crystal  space group  system  functional  remark  result  lab value
BiAsSeTe$_{2}$  R3m  -  PBE+D3(BJ)  -  D$_{calc}$ 7.231 g/cm^3; mean nearest-neighbour distance 2.920 angstrom; cell parameter a 4.124 angstrom; c-axis lattice parameter 28.91 angstrom; average distance from the As site to its 6 nearest neighbors 2.853 angstrom  -
Si$_{2}$CGe  I$\bar{4}$2d  -1% (001) biaxial strain  PET-MAD-S 1.6+D3(BJ) (machine-learned potential)  -  energy relative to the unstrained structure 2.130 meV atom⁻¹; mean in-plane stress σ$_{∥}$ (positive = tensile) -2.351 GPa  -
double perovskite TiLa$_{2}$MgO$_{6}$  -  +0.75% [010]/[100] shear strain  PBEsol  -  average electron effective mass 2.04 m0  -
BiNa$_{6}$SbO$_{8}$  P2  -  PBEsol  -  cell parameter a 5.568 angstrom; unit cell dimension b 6.657 angstrom; c-axis lattice parameter 5.838 angstrom; D$_{calc}$ 4.864 g/cm^3; mean nearest-neighbour distance 2.143 angstrom; β (conventional cell) 109.7 degrees  -
potassium chloride  -  P = 2 GPa  optB88-vdW  without LO-TO splitting  highest-frequency Γ mode without LO–TO splitting 179 cm^-1  KCl (Fm-3m) at ambient pressure: highest zone-centre phonon 145.4 cm⁻¹
double perovskite barium magnesium tungstate  Fm$\bar{3}$m  +1.6% (001) biaxial strain  GLLB-SC  -  theoretical E$_{g}$ (direct) 5.061 eV  -
PbSi5N8  Pm  -  r2SCAN  doubtful: it includes the strain energy of another functional's geometry  formation energy -0.74 eV per atom  -
SnPdLa  F$\bar{4}$3m  -  WC  -  density of states within about 0.2 eV of the Fermi energy 1.727 states/eV per atom; avg. Fermi velocity v$_{F}$ 1.873 10⁵ m/s  -
zincochromite (zinc chromite)  -  -1.2% (001) biaxial strain  PBEsol  not the ground state  lowest Γ-point phonon frequency excluding acoustic modes (imaginary reported as negative) 174.4 cm^-1  -
AlGa$_{2}$N$_{3}$  Imm2  ε_[010] = +2%, uniaxial  PBEsol  -  directional harmonic mean hole mass ⟨1/m$_{h}$*⟩⁻¹ 0.546 m0; energy relative to the unstrained structure 3.807 meV atom⁻¹; uniaxial tensile stress (negative in compression) 5.467 GPa  -
W2Ni3Si  P63/mmc  -1.5% uniaxial strain along [0001], other dimensions held  PBE  -  density of states within about 0.4 eV of the Fermi energy 0.940 states/eV per atom; energy relative to the unstrained structure 4.514 meV atom⁻¹; uniaxial tensile stress (negative in compression) -7.821 GPa  -
SnHfMg$_{4}$O$_{8}$  P2/m  -  SCAN  doubtful  directional harmonic mean hole mass ⟨1/m$_{h}$*⟩⁻¹ 1.500 m0  -
TaNbN2  Imm2  -  MACE-MPA-0 (machine-learned potential)  -  atomic volume 10.9 Å3/atom  -
LiLaRu2O6  P4/mmm  -  SCAN  doubtful  magnetic moment per atom 0.40 Bohr magnetons per atom  -
ordered GeSn$_{1.5}$Si$_{0.5}$N$_{4}$  Pm  +1.5% (100) biaxial strain  r2SCAN  -  cell parameter a 8.310 angstrom; unit cell dimension b 3.264 angstrom; c-axis lattice parameter 8.562 angstrom; D$_{calc}$ 5.313 g/cm^3; mean nearest-neighbour distance 1.869 angstrom; shortest bond length from N to its first coordination sphere 1.730 angstrom  -
ordered Ge$_{0.5}$Sn$_{0.5}$Se$_{2}$  -  2D slab, isotropic in-plane strain of +0.8%  PBE  doubtful  average electron effective mass 0.38 m0  -